formula	space group	functional	remark	net magnetic moment [μB/atom]	experiment
HgRhF6	R-3	r2SCAN	-	0.12	-
MnFeB2	Amm2	LDA	-	0.80	MnFeB2 (alloy, Pnma): saturation moment per atom 0.6816 μB (magnetometry)
BaSrRhNiO6	F-43m	AM05	doubtful: the run may have ended in a false, metastable or unconverged electronic or spin state	0.00	-
La2MnZnN	P4/mmm	LAK	-	0.00	-
Ta2MnVPt4	Cmmm	PBEsol	-	0.27	-
Co3Rh	Pm-3m	SCAN	-	1.70	-
CrMnCoSi	F-43m	r2SCAN	doubtful: the run may have ended in a false, metastable or unconverged electronic or spin state	2.00	-
MnGe4SSe4	R3m	LDA	not the ground state	0.50	-